{"formula": "Al5PdY", "sg": "P4/mmm, no. 123", "case": "under uniaxial strain of -1% in the [100] direction", "xc": "rVV10", "D(E) averaged from about 0.2 eV below to about 0.2 eV above E_F [states/eV per atom]": 0.323, "strain-induced change in total energy [meV/atom]": 0.928, "uniaxial stress σ (positive in tension) [GPa]": -1.591}
{"formula": "Zr2SnSrO6", "sg": "R3, no. 146", "case": "at 8 GPa", "xc": "HSE06", "remark": "doubtful", "orientationally averaged effective hole mass (harmonic average) [m0]": 2.768}
{"formula": "MoGd2O6", "sg": "I-42m, no. 121", "case": "at 4 GPa", "xc": "HSE06", "total magnetic moment per atom [μ_B/atom]": 1.56}
{"formula": "Sn2Cr5V", "sg": "P-4m2, no. 115", "case": "cell parameters taken from VMo5Sn2", "xc": "r2SCAN", "remark": "doubtful", "D(E) averaged from about 0.2 eV below to about 0.2 eV above E_F [states/eV per atom]": 0.671, "electron spin polarization in an energy window around E_F [%]": -6.82, "highest spin magnetic moment among all atomic sites [μB]": 3.218}
{"formula": "Zn2SiO4", "sg": "I-42d", "case": "-1% uniaxial strain along [001]", "experiment": "unstrained Zn2SiO4 (willemite, R-3): band gap 5.4 eV", "xc": "HSE06@PBE", "computed band gap [eV]": 4.69}
{"formula": "CdCa2BaSi2O8", "sg": "P-3m1, no. 164", "case": "cell parameters taken from BaCa2MgSi2O8", "xc": "r2SCAN", "average electron effective mass [m0]": 0.44}
{"formula": "Sn2HfSSe5", "sg": "P3m1, no. 156", "xc": "GW (G0W0 from PBE)", "computed minimum direct energy gap [eV]": 1.578}
{"formula": "YNaSSe", "sg": "R3m, no. 160", "case": "[0001], [1-100] shear strain component = +4.5%", "xc": "r2SCAN", "strong-absorption onset (α = 10 μm⁻¹) [eV]": 3.329, "reflectivity R(λ = 589 nm) [%]": 18.66, "real part of the complex refractive index at 589 nm": 2.521, "extinction coefficient κ (λ = 589 nm)": 0.000, "real part of the complex refractive index at 193 nm": 2.264, "extinction coefficient κ (λ = 193 nm)": 1.710}
{"formula": "B3AlN2As2", "sg": "Pm, no. 6", "xc": "PBEsol", "softest optical mode frequency at q = 0 (negative if unstable) [1/cm]": -280.8}
{"formula": "Hg2Na2AsP", "sg": "P-4m2, no. 115", "xc": "vdW-DF-C09", "remark": "doubtful: it includes the strain energy of another functional's geometry", "heat of formation [eV atom⁻¹]": -0.30}
{"formula": "bismuth monotelluride (BiTe)", "sg": "Fm-3m, no. 225", "experiment": "BiTe (P-3m1): formation enthalpy -34 kJ/mol, or -0.1762 eV/atom (298 K, EMF of concentration cells)", "xc": "PBEsol", "heat of formation [eV atom⁻¹]": -0.07}
{"formula": "CoMnP", "sg": "P-62m, no. 189", "case": "cell parameters taken from MnRhP", "xc": "PBEsol", "stiffness matrix element C13 [GPa]": 41.38, "stiffness matrix element C33 [GPa]": 165.4, "stiffness matrix element C44 [GPa]": 61.28, "highest spin magnetic moment among all atomic sites [μB]": 3.093, "VRH Poisson's ratio": 0.197, "longitudinal sound velocity v_l (polycrystalline) [km s⁻¹]": 5.181}